First-principles data

We ran r2SCAN+rVV10 on LiTlGaSbO6 (space group R3) and found that its shear modulus is 83 GPa and its Young's modulus is 212 GPa. We ran r2SCAN on Hf2B2N (space group R-3m) and found that its shear modulus is 217 GPa and its Young's modulus is 511 GPa. We ran r2SCAN on epsilon-Cu3Sb (space group Pmmn) and found that its shear modulus is 25 GPa and its Young's modulus is 70 GPa. We ran r2SCAN on Sn2Ta2O9 (space group C2/c) and found that its shear modulus is 83 GPa and its Young's modulus is 212 GPa. As measured, SiO2 (P3221) has a shear modulus of 44.1 GPa (single crystal, Hill average of measured single-crystal constants). As measured, SiO2 (amorphous, vitreous) has a Young's modulus of 73 GPa (298 K). When moganite (SiO2) (space group C2/c) is calculated with r2SCAN, the shear modulus is 29 GPa and the Young's modulus is 64 GPa. We ran r2SCAN+U on Mg3VO4 (space group Pm-3m) and found that its shear modulus is 128 GPa and its Young's modulus is 307 GPa. We ran r2SCAN on BaMn3 (space group P6_3/mmc) and found that its shear modulus is 14 GPa and its Young's modulus is 34 GPa. We ran r2SCAN on Mo2Tc2C (space group R-3m) and found that its shear modulus is 115 GPa and its Young's modulus is 305 GPa. We ran r2SCAN on Mg3Ga2SiO8 (space group P4332) and found that its shear modulus is 111 GPa and its Young's modulus is 281 GPa. When Ge2TeSe (space group R-3m) is calculated with r2SCAN, the shear modulus is 47 GPa and the Young's modulus is 110 GPa. When Li2ThAs2 (space group P-3m1) is calculated with r2SCAN+rVV10, the shear modulus is 39 GPa and the Young's modulus is 94 GPa. When Cu3NbTe2S2 (space group Cmm2) is calculated with r2SCAN, the shear modulus is 26 GPa and the Young's modulus is 64 GPa. We ran r2SCAN+U on LaCr3O6 (space group Cmcm) and found that its shear modulus is 68 GPa and its Young's modulus is 175 GPa. When Li3B3Te2O12 (space group Ia-3d) is calculated with r2SCAN, the shear modulus is 97 GPa and the Young's modulus is 246 GPa. When Sr4CdSi7 (space group C2) is calculated with r2SCAN, the shear modulus is 38 GPa and the Young's modulus is 92 GPa. We ran r2SCAN on YbW4C4 (space group I4/m) and found that its shear modulus is 77 GPa and its Young's modulus is 208 GPa.